compound & symmetry & functional & absolute Raman efficiency of the dominant line above 50 cm⁻¹ at the HSE06 level [10⁻⁹ per cm and steradian] & HSE06 Raman efficiency summed over all non-longitudinal modes above 50 cm⁻¹ [10⁻⁹ per cm and steradian] & HSE06 area fraction of the strongest peak in the Raman spectrum [%] & HSE06 maximum zone-center phonon frequency without the non-analytical term correction [cm-1] & measured \\
\hline
Mg3HgO4 & Cm & HSE06 hybrid DFT & 77.6 & 378.1 & 21 & 569 & - \\
karrooite (magnesium dititanate) & Cmcm, orthorhombic & HSE06 hybrid DFT & 435.0 & 1968.6 & 22 & 801 & highest zone-centre phonon 784 cm⁻¹ (at room temperature, by Raman spectroscopy, on a powder) \\